Simulation summary

Compound & Space group & Functional & Heat of formation [eV per atom] & experimental value \\
\hline
FeCo₄ & I4/m & DFT (r2SCAN) & 0.00 & - \\
Sc₃Co₈Sn & P3m1 & DFT (r2SCAN) & -0.23 & - \\
Al₂TeSe₂ & Cc & DFT (r2SCAN) & -0.82 & - \\
Fe₅Ni₇ & P4/mmm & DFT (r2SCAN) & -0.11 & - \\
NaCa₃Fe₃AlSi₈O₂₄ & P1 & r2SCAN+U & -2.97 & - \\
Co3Al2Sn2 & Immm & DFT (r2SCAN) & -0.13 & - \\
Zr₃Co₂Zn & P4/mmm & DFT (r2SCAN) & -0.31 & - \\
Tb₄CdS₂ & Cmcm & DFT (r2SCAN) & -1.45 & - \\
antiperovskite Cr3GaN & Pm-3m & DFT (PBEsol) & -0.35 & - \\
Sc₂IrO₆ & P321 & hybrid DFT (HSE06) & -2.27 & - \\
LiSbTeO₆ & P-31c & DFT (r2SCAN) & -1.45 & - \\
Mn₂Rh & I4/mmm & DFT (r2SCAN) & -0.40 & - \\
CaAg & Cmcm & DFT (r2SCAN) & -0.31 & formation enthalpy -56 kJ/mol (alpha-TlI type, solution calorimetry) \\
Ba₃Br₄Cl₂ & P1 & r2SCAN+rVV10 & -2.74 & - \\
FeCo₃Ni₃ & I4mm & DFT (r2SCAN) & -0.03 & - \\
LiLa₁₂Co₆ & Im-3 & DFT (r2SCAN) & 0.00 & - \\
La₃Re₂O₁₀ & C2/m & DFT (r2SCAN) & -2.87 & - \\
LuMn2Ge2 & I4/mmm & DFT (r2SCAN) & -0.50 & - \\
Hf₅CuSn₃ & P6₃/mcm & DFT (PBEsol) & -0.44 & - \\
NdNi₂Bi₂ & P4/nmm & DFT (r2SCAN) & -0.35 & - \\
Li2FeTiO4 & Cm & hybrid DFT (HSE06) & -2.42 & - \\
TiNiCu & I4mm & DFT (r2SCAN) & -0.31 & - \\
GdCoGa₅ & P4/mmm & DFT (r2SCAN) & -0.44 & - \\
ZrTa₂N & P4/nmm & DFT (r2SCAN) & -0.94 & - \\
Ta₂ZnGa₂Al₃ & P-4m2 & DFT (r2SCAN) & -0.29 & - \\
RbSnCl₃ & R3c & r2SCAN+rVV10 & -1.67 & - \\
Y4Ni3Al & Pmm2 & DFT (r2SCAN) & -0.36 & - \\
SrAl₄O₇ & C2/c & DFT (r2SCAN) & -3.32 & - \\
ZrPtSn & F-43m & DFT (r2SCAN) & -1.15 & - \\
Rb₂SiS₃ & C2/m & DFT (r2SCAN) & -1.31 & - \\
Cu₂AlBO₄ & I-4 & DFT (r2SCAN) & -1.86 & - \\
LaPt₂Si₂ & I4/mmm & DFT (r2SCAN) & -1.09 & - \\